DFT results

MS2 predicts that orthorhombic Mg5STe4 (Imm2) (remark: doubtful: it includes the strain energy of another functional's geometry) has a formation enthalpy of -1.04 eV/atom. DFT (PBEsol) predicts that tetragonal TiIr5P (P4/mmm) has a bulk modulus B0 of 312 GPa. Stillinger-Weber (force field) predicts that rhombohedral Cd3HgS2Se2 (R3m) (+3% (10-10) biaxial strain, out-of-plane dimension fixed) (remark: without LO-TO splitting) has a highest-frequency Γ mode without LO–TO splitting of 341 cm-1. MACE-MPA-0 (machine-learned potential) predicts that monoclinic MgNb2O6 (C2/m) (remark: without LO-TO splitting) has a highest-frequency Γ mode without LO–TO splitting of 856 cm-1. As measured, MgNb2O6 (Pbcn) has a highest zone-centre phonon of 906.8 cm⁻¹ (powder, doped, Raman). r2SCAN meta-GGA gives monoclinic NaTlIn2Cl4 (P2/m) (remark: doubtful) a hole effective mass (harmonic mean over directions) of 0.391 m0. MEAM (force field) gives MoPt2-type VPt2 (Immm) ((001) biaxial strain, ε = +2%) a mean atomic volume of 14.7 Å³/atom. When unstrained VPt2 (Immm) is measured, the volume is 14.39 Å³/atom (diffraction). rVV10 predicts that monoclinic LiScCl4 (P2/m) has a modulus of rigidity (Hill average) of 10.11 GPa, an E_Hill of 26.05 GPa and a Poisson's ratio from the Hill-averaged bulk and shear moduli of 0.288. mBJ gives tetragonal RbMg4P2As (P4/mmm) (+3.6% [100] uniaxial strain, lateral dimensions fixed) a calculated Eg of 1.96 eV. r2SCAN meta-GGA gives Hg3Zn4Se7 (I-4m2) a formation enthalpy of -0.58 eV/atom. HISS gives trigonal W3MoS2Se6 (P3m1) ((0001) biaxial strain, ε = -0.75%) a calculated Eg of 1.13 eV. DFT (PBEsol) predicts that In3AlSe6 (R3) (+1.5% biaxial strain in the (0001) plane, other dimensions held) has a N(E) within ~0.2 eV of EF of 0.133 states/eV per atom, an E_strained − E_unstrained of 5.460 meV per atom and an average in-plane normal stress (+ tensile, − compressive) of 2.337 GPa. vdW-DF gives NbOsRh2 (C2/m) a N(E) within ~0.4 eV of EF of 0.727 states/eV per atom.